Calculations on Y<sub>2</sub>ONCl (P3m1) with r²SCAN+D4 yield a magnetic moment of 0.00 μB/atom.
With r²SCAN, we obtain for Ti4RhC3 (R-3m) an average volume per atom of 11.5 Å3/atom.
With r²SCAN, we obtain for ThK<sub>2</sub>O<sub>3</sub> (C2/m) a volumetric mass density of 5.33 g/cc, an energy relative to the most stable decomposition products of -85 meV per atom and a cohesive energy of 5.51 eV/atom. As measured, ThK2O3 (monoclinic, Li2TiO3 type, C2/c) has a density of 5.4 g/cm³ (experimental density).
Calculations on Ir<sub>3</sub>CaB<sub>4</sub> (P6<sub>3</sub>/m) with r²SCAN+rVV10 yield a maximum plasma energy ħω_p of 4.16 eV and a ratio of the largest to the intermediate principal plasma frequency of 3.4.
Calculations on SnHgNa<sub>2</sub> (P6<sub>3</sub>/mmc) with r²SCAN yield an average volume per atom of 27.2 Å3/atom.
Calculations on ZrCu<sub>3</sub>Se<sub>4</sub> (P-43m) with GGA-PBEsol yield a volumetric mass density of 5.61 g/cc and a total DOS at the Fermi energy of 0.88 per eV per atom.
With r²SCAN, we obtain for ZnAuMgSc (F-43m) a volumetric mass density of 7.70 g/cc, an energy relative to the most stable decomposition products of -4 meV per atom, a cohesive energy of 3.23 eV/atom and a total DOS at the Fermi energy of 0.52 per eV per atom.
With r²SCAN+rVV10, we obtain for GaAlAs2 (P3m1) a magnetic moment of 0.00 μB/atom.
With HSE, we obtain for Hg<sub>2</sub>Zn<sub>3</sub>C<sub>4</sub>N<sub>4</sub>Cl<sub>2</sub> (Cm) a calculated E<sub>gap</sub> of 3.22 eV.
Calculations on Pt<sub>3</sub>Rb<sub>2</sub>Se<sub>4</sub> (Fmmm) with r²SCAN+rVV10 yield a hot-electron scattering time for polar LO-phonon emission of 14.5 fs, a hot-electron cooling rate −dE/dt from polar LO-phonon emission of 0.331 eV/ps, a hot-carrier effective mass for electrons of 0.795 mₑ, a mean time between polar-phonon emission events for a hot hole of 14.1 fs, a hot-hole cooling rate due to polar phonons of 0.336 eV/ps and a hot-hole mass of 0.893 mₑ.
With r²SCAN+rVV10, we obtain for NbSe<sub>2</sub>I<sub>2</sub> (P-1) an electron DOS mass of 2.17 mₑ, a m*<sub>e</sub> along the lightest axis of 0.61 mₑ, a maximum directional electron effective mass of 5.77 mₑ, a vertical energy gap from the conduction band edge to the next band up of 0.74 eV, a valence-band DOS effective mass of 3.05 mₑ and a lowest hole effective mass in any crystal direction of 1.10 mₑ.
Calculations on BiSeI (bismuth selenide iodide) (P2<sub>1</sub>/m) with HSE yield a calculated E<sub>gap</sub> of 1.84 eV. Experimentally, BiSeI (SbSI type, Pnma) has a band gap of 1.32 eV.
Calculations on Ag<sub>3</sub>O<sub>2</sub> (R-3m) with r²SCAN yield an average volume per atom of 16.5 Å3/atom.
With r²SCAN, we obtain for IrTcHf<sub>2</sub> (Fm-3m) a calculated E<sub>gap</sub> of 0.00 eV.
With r²SCAN+rVV10, we obtain for CuI5Br4 (I-4) a magnetic moment of 0.00 μB/atom.
With r²SCAN, we obtain for TlLiCs<sub>2</sub>F<sub>6</sub> (Fm-3m) (remark: without LO-TO splitting) a highest phonon wavenumber at q = 0 (without LO–TO splitting) of 431 cm⁻¹.
With r²SCAN, we obtain for K<sub>2</sub>ReH<sub>9</sub> (potassium enneahydridorhenate) (P-62m) a clamped-ion dielectric permittivity ε(∞) of 2.69, a lowest optical phonon frequency ω<sub>opt</sub>(Γ) of 45 cm⁻¹ and a highest zone-centre vibrational frequency including the LO shift of 2077 cm⁻¹.
Calculations on wolframite-type magnesium wolframate (P2/c) with r²SCAN yield an average volume per atom of 10.9 Å3/atom. In the lab, it shows a volume of 10.98 Å³/atom (diffraction).
With r²SCAN+rVV10, we obtain for CdAgTeI (R3m) a m<sub>e</sub>* of 0.14 mₑ.
With r²SCAN, we obtain for Fe2CoRh (Fm-3m) an average volume per atom of 12.5 Å3/atom.
With phonons alone in r²SCAN, at 300 K, we obtain for Cu<sub>2</sub>Li (I4/mmm) an electron mean free path λ at 300 K (r2SCAN) of 22.2 nm.
With r²SCAN, of the electrons alone, we obtain for marcasite-type iron diphosphide (Pnnm) a refractive index of 4.285 and a Δn of 0.366.
Calculations on Li2BeF4 (Pnma) with r²SCAN+rVV10 yield an average volume per atom of 8.9 Å3/atom. Experimentally, Li2BeF4 (R-3) has a volume of 10.82 Å³/atom (diffraction).
With r²SCAN, we obtain for CaCu2H4 (P4/mmm) an average volume per atom of 11.6 Å3/atom.